When HfZr3O8 (space group P-4m2) is calculated with PBE0@PBE, the calculated Eg is 6.89 eV.

We ran DFT (PBEsol) on SnHfLaKO6 (space group F-43m, #216) and found that its calculated Eg is 3.02 eV.

When GeSi2O6 (space group C222, #21) ((001) in-plane biaxial strain of +2.25%, no out-of-plane cell relaxation) is calculated with HSE06@PBE, the calculated Eg is 6.08 eV.

When Al2Ga2InScN6 (space group Cm, #8) (+1% (100) biaxial strain) is calculated with HSEsol, the calculated Eg is 3.13 eV.

We ran DFT (PBEsol) on GaInN2 (space group P3m1, #156) (in the InAlN2 lattice) and found that its calculated Eg is 0.41 eV. As measured, In0.5Ga0.5N (alloy, wurtzite, P63mc) has a band gap of 1.75 eV (film, 295 K, optical absorption).

When Mn2CuAgSb2 (space group P-4m2, #115) is calculated with DFT-LDA, the calculated Eg is 0.00 eV.

We ran HSE06 hybrid DFT on LiAg2Cl2Br (space group P3m1, #156) and found that its calculated Eg is 3.25 eV.

We ran DFT-LDA on GaIn5P6 (space group P-4m2, #115) and found that its calculated Eg is 0.42 eV.

We ran DFT (PBE) on Hg3ZnS2Se2 (space group I4/mmm) and found that its calculated Eg is 0.00 eV.

We ran HSE06 hybrid DFT on Sc2LaS4Br (space group P4/mmm, #123) (shear strain of +4.5% between the [001] and [100] directions) and found that its calculated Eg is 1.52 eV.

When InGa2Al3N6 (space group P3m1) (-1.6% biaxial strain in the (10-10) plane) is calculated with PBE0, the calculated Eg is 3.20 eV.

When KScHf2Se6 (space group Amm2) is calculated with DFT (PBEsol) (remark: doubtful: the gap is so narrow that the bands may be crossed or inverted), the calculated Eg is 0.08 eV.

When W (space group I4/mmm) is calculated with PBE+rVV10L, the calculated Eg is 0.00 eV. In the lab, W (Im-3m) shows a band gap of 0 eV (a metal, no gap).

We ran DFT-LDA on MoW2NbTe8 (space group P-6m2, #187) and found that its calculated Eg is 0.00 eV.

When Pt3CoGeSi3 (space group Pm, #6) (+1.5% [100] uniaxial strain, lateral dimensions fixed) is calculated with revPBE, the calculated Eg is 0.00 eV.

When B3N2As (space group Cm, #8) is calculated with PBE0@PBE, the calculated Eg is 2.01 eV.

We ran HSE06@PBE on Sn3GeSi2N8 (space group Pm) and found that its calculated Eg is 2.28 eV.

We ran HSE06@PBE on Cs2PNO6 (space group Pm, #6) and found that its calculated Eg is 5.09 eV.

When cubic perovskite ZrCaO3 is calculated with DFT (PBE), the calculated Eg is 3.31 eV.

We ran DFT (PBE) on Li6Se2ClI (space group P4/mmm) and found that its calculated Eg is 3.33 eV.

We ran DFT (PBEsol) on SnZn3MgO6 (space group R3m, #160) (uniaxial strain ε = +0.5% along [1-100]) and found that its calculated Eg is 0.25 eV.

We ran PBE0@PBE on Y2Rb2S3O (space group Pm, #6) and found that its calculated Eg is 4.05 eV.

We ran r2SCANh on ScMgS2I (space group I-4m2, #119) (in the MgScSe2I lattice) and found that its calculated Eg is 3.01 eV.

We ran DFT (PBE) on SnZn4SiO8 (space group I-4, #82) (in the Zn4GeSiO8 lattice) and found that its calculated Eg is 2.02 eV.

When 1T-HfSe2 (space group P-3m1) is calculated with DFT-LDA, the calculated Eg is 0.15 eV. Experiment gives it a band gap of 1.1 eV.

We ran HSE06@PBE on Cd5ZnSSe5 (space group Pm) (+3.6% uniaxial strain along [010], other dimensions held) and found that its calculated Eg is 1.22 eV.

We ran DFT-LDA on NbCr2TiO8 (space group Cmmm, #65) (in the TiRu2NbO8 lattice) and found that its calculated Eg is 0.00 eV.

When TiHfO4 (space group P-4m2, #115) (in the HfZrO4 lattice) is calculated with HSEsol, the calculated Eg is 3.40 eV. Experiment gives TiHfO4 (orthorhombic, Pbcn) an optical gap of 3.42 eV (film, annealed, indirect allowed transition, XPS Hf:Ti 0.38:0.62, optical absorption).

We ran PBE+D3(BJ) on ZrGeTe4 (space group Cmc21) (remark: doubtful: the gap is so narrow that the bands may be crossed or inverted) and found that its calculated Eg is 0.12 eV. Measurements on it find an optical gap of 0.5 eV (roughly, an indirect gap, at room temperature, from a Tauc plot, on bulk flakes).

When PbCu2O2 (space group C2/c, #15) (shear strain of +4.5% between the [100] and [010] directions) is calculated with DFT-LDA, the calculated Eg is 0.38 eV. In experiments on unstrained PbCu2O2 (C2/c), the band gap is 1.7 eV (powder, optical measurement).

When ZrHfBa2O6 (space group Fm-3m, #225) is calculated with AM05, the calculated Eg is 3.29 eV.

We ran HSEsol on orthorhombic CsPbBr3 (space group Pnma) and found that its calculated Eg is 3.64 eV.